SCAN predicts that Ba2HgGe (#225) has a calculated band gap of 0.0 eV.

r²SCAN+rVV10 predicts that Co2NiAl (#123) (-1% uniaxial strain along [110]) has a calculated band gap of 0.0 eV.

HSE gives Si2Te3 (#162) a calculated band gap of 0.0 eV. In experiments on Si2Te3 (hexagonal, P-31c), the band gap is 1.89 eV.

GFN1-xTB (tight binding) gives ordered In0.25Ga0.625Al0.125P (#156) a lowest optical phonon at the zone centre (negative if imaginary) of 29.68 cm⁻¹.

HSE gives SrSi2 (#186) a calculated band gap of 0.0 eV. Measurements on SrSi2 (P4132) find a band gap of 0.04 eV (infrared optical conductivity).

r²SCAN predicts that Sr2CdO3 (#44) has an energy of formation of -2.4 eV per atom.

GGA-PBEsol gives Al3PSb2 (#44) (remark: without LO-TO splitting) a top optical phonon of 411 cm⁻¹.

rev-vdW-DF2 gives Ti2W2Co2CuPt (Fmmm) a density of states within about 0.4 eV of the Fermi level of 0.952 states/eV per atom.

PET-MAD-S 1.6 (machine-learned potential) predicts that ordered Sn0.5Si0.5O2 (#113) has a volume of 10 Å³ per atom.

GGA-PBEsol predicts that Ag2AsS3 (#44) has an energy of formation of -0.1 eV per atom.

HISS gives W5Cr (P4/mmm) a bulk modulus of 336 GPa.

vdW-DF2 gives ordered K0.5Rb0.5HF2 (#97) (remark: without LO-TO splitting) a top optical phonon of 1376 cm⁻¹.

r²SCAN gives Sc2Ti2BiSb (#107) (remark: without LO-TO splitting) a top optical phonon of 258 cm⁻¹.

HISS gives Hf3ZrTi2Au3Cu3 (#35) a density of states within about 0.4 eV of the Fermi level of 0.401 states/eV per atom.

revTPSS gives Nb2TiMo3 (Cmm2) a density of states within about 0.2 eV of the Fermi level of 1.014 states/eV per atom.

r²SCAN gives Ga5PN3Sb (#160) (remark: without LO-TO splitting) a top optical phonon of 704 cm⁻¹.

r²SCAN gives Ti5W3 (P4/mmm) a density of 10.00 g/cm³, a mean distance to the nearest neighbour of 2.700 Å, a lattice constant a of 3.225 Å, a lattice constant c of 12.62 Å and a mean distance from the Ti site to its first shell of neighbours of 2.952 Å.

PBEsol+DMFT gives Ti6HfAl (#187) (+0.5% biaxial strain in the (0001) plane) a largest lasting moment of a d shell in the paramagnet of 0.147 μB, a largest instantaneous moment of a d shell of 1.674 μB and a mass enhancement of the quasiparticles of 1.202.

LAK gives B2 CoGa (Pm-3m) (+3% biaxial strain in the (111) plane) a volume of 13 Å³ per atom. Measurements on unstrained CoGa (Pm-3m) find a volume of 11.98 Å³/atom (diffraction).

HSE gives La2Sc2Ge2N (#139) a lowest optical phonon at the zone centre (negative if imaginary) of 91.95 cm⁻¹.

SCAN predicts that Pd2In3 (P-3m1) (-2.4% biaxial strain in the (0001) plane) (remark: doubtful: the k-mesh, or the interpolation on it, may be too coarse) has an energy relative to the unstrained cell of 17.23 meV/atom and a mean in-plane stress, positive in tension of -5.675 GPa.

r²SCAN gives Ag3Sb (#59) (remark: without LO-TO splitting) a top optical phonon of 134 cm⁻¹.

HSE gives ZnO (-2.4% biaxial strain in the (10-10) plane) a lattice constant c of 5.098 Å, a density of 5.789 g/cm³, a mean distance to the nearest neighbour of 1.965 Å, a shortest distance from Zn to its first shell of neighbours of 1.965 Å, a longest distance from Zn to its first shell of neighbours of 1.974 Å and a strain normal to the (10-10) plane of 2.589 %. Experimentally, unstrained ZnO (wurtzite, P63mc) has a = 3.25, c = 5.213 Å (298 K). Experimentally, unstrained ZnO (zincite, P63mc) has a density of 5.68 g/cm³ (from specific gravity).

MACE-MPA-0 (machine-learned potential) gives LiYAuIn (#216) (remark: without LO-TO splitting) a top optical phonon of 312 cm⁻¹.